Calculated properties

compound; space group; system; experiment; theory; remark; result
Tl2O; R-3m; +0.75% uniaxial strain along [11-20]; -; PET-MAD-S 1.6+D3(BJ) (machine-learned potential); -; "energy relative to the unstrained cell 0.206 meV/atom; uniaxial stress, positive in tension 0.356 GPa"
FeBi6O12; R-3, rhombohedral; -; -; CHGNet 0.3.0 (machine-learned potential); -; volume 15.0 Å³ per atom
Cs2Pb2STe2; C2/m, monoclinic; -; -; MACE-MPA-0+D3(BJ) (machine-learned potential); without LO-TO splitting; highest zone-center phonon frequency 202 cm⁻¹
ZrNbVN3; Imm2; -0.8% biaxial strain in the (001) plane; -; DFT-PBEsol; -; "lattice constant a 3.038 Å; lattice constant b 4.341 Å; lattice constant c 9.343 Å; density 7.468 g/cm³; mean distance to the nearest neighbour 2.120 Å; shortest distance from N to its first shell of neighbours 2.051 Å"
Al8SiCN4S2; Amm2, orthorhombic; -4.5% axial strain in the [100] direction; -; DFT-r2SCAN; -; "longest distance from Si to its first shell of neighbours 2.279 Å; mean transverse strain 1.420 %"
La3Se4; R-3m; -; La3Se4 (I-43d): formation enthalpy = -1340 kJ/mol (298 K); r2SCAN+rVV10; -; formation energy -2.18 eV per atom
Mn5Au; P-62m, hexagonal; -; -; optB88-vdW; doubtful; formation energy 0.48 eV per atom
cadmium aluminate; R3m, rhombohedral; -; -; r2SCAN+D3(BJ); -; hole mass (harmonic mean over directions) 4.623 m_e
ordered LaZn0.25Cd0.5Hg0.25Si; C2, monoclinic; at 6 gigapascals; -; DFT-r2SCAN; -; "longest distance from Si to its first shell of neighbours 2.532 Å; change in volume -6.540 %"
α-GeSe; Pnma; -0.75% uniaxial strain along [010]; unstrained GeSe (Pnma): smallest direct gap = 1.15 eV (single crystal, room-temperature absorption); DD-RSH-CAM; -; computed smallest direct gap 1.253 eV
In8Ge3; C2/m, monoclinic; -; -; BEEF-vdW; doubtful; density of states within about 0.4 eV of the Fermi level 0.428 states/eV per atom
cubic calcium metasilicate perovskite; Pm-3m, cubic; -2.25% equibiaxial strain in (001); -; DFT-HSE06; -; mean electron effective mass 0.39 electron masses
CeTi2B2; I4/mmm, tetragonal; -; -; DFT-r2SCAN; -; "density 5.936 g/cm³; mean distance to the nearest neighbour 2.277 Å; lattice constant a 3.793 Å; lattice constant c 10.01 Å; mean distance from the Ce site to its 16 nearest neighbours 2.984 Å"
Ga2AlB2N5; R3m, rhombohedral; at 3 gigapascals; -; DFT-r2SCAN; -; computed smallest direct gap 3.783 eV
MoW6; C2/m, monoclinic; -; -; DFT-r2SCAN; -; "density 17.85 g/cm³; mean distance to the nearest neighbour 2.744 Å; lattice constant a 18.22 Å; lattice constant b 4.481 Å; lattice constant c 2.747 Å; β of the conventional cell 95.79 °"
Zr2CrWTa4C8; P-1, triclinic; -; -; vdW-DF-C09; -; "density of states within about 0.4 eV of the Fermi level 0.349 states/eV per atom; spin polarisation near the Fermi level 0.66 %; largest spin moment on one atom 1.891 μB"
ordered CaAlSi0.5Ge0.5O4F; C2, monoclinic; -; -; DFT-HSE06; -; bulk modulus 129 GPa
Li4RhAg3; R-3m, rhombohedral; -; -; DFT-PBEsol; -; "density of states within about 0.2 eV of the Fermi level 0.281 states/eV per atom; shear modulus (Hill average) 18.79 GPa; Young's modulus (Hill average) 51.33 GPa; elastic constant C11 112.0 GPa; elastic constant C12 48.42 GPa; elastic constant C13 32.53 GPa"
Ti2RuGe2; P4/mbm, tetragonal; -; -; BEEF-vdW; -; formation energy -0.54 eV per atom
VSn2PtSe8; P-3m1; -; -; r2SCAN+rVV10; -; computed band gap 0.00 eV
Ga3Al3Sb2PAs3; Cm, monoclinic; -1.5% axial strain in the [100] direction; -; DFT-r2SCAN; -; mean electron effective mass 0.25 electron masses
CaPdO3; P63mc; -; -; r2SCANh; -; computed band gap 2.91 eV
Cs2Li2ZrSe4; C222; -; -; DFT-PBEsol; -; bulk modulus 17 GPa
Ba4Cu; Fdd2, orthorhombic; -; -; MACE-MPA-0 (machine-learned potential); -; lowest optical phonon at the zone centre (negative if imaginary) 28.58 cm⁻¹
MgInH5; Immm, orthorhombic; -; -; DFT-PBEsol; without LO-TO splitting; highest zone-center phonon frequency 1922 cm⁻¹
Ga5AlN3As3; Cm, monoclinic; -; -; PET-MAD-S 1.6 (machine-learned potential); -; bulk modulus 107 GPa
YTi2Al4; I4/mmm, tetragonal; -; -; PBEsol+DMFT; -; computed band gap 0.00 eV
L10 AuCu; P4/mmm, tetragonal; -; volume = 14.39 Å³/atom (diffraction); DFT-r2SCAN; -; volume 14.5 Å³ per atom
ordered Sr0.5Ca0.5CrO4; I-4m2, tetragonal; -; -; DFT-PBEsol; -; formation energy -2.43 eV per atom
NiTlTe; C2/m, monoclinic; -; -; OFR2; -; density of states within about 0.2 eV of the Fermi level 0.329 states/eV per atom
ordered In0.6Al0.4P0.6As0.4; R3m, rhombohedral; -3.6% equibiaxial strain in (0001); -; N12; -; mean electron effective mass 0.09 electron masses
Fe6Cu3PdNi2; P4/mmm, tetragonal; -2.25% equibiaxial strain in (001); -; DFT-HSE06; -; computed band gap 0.00 eV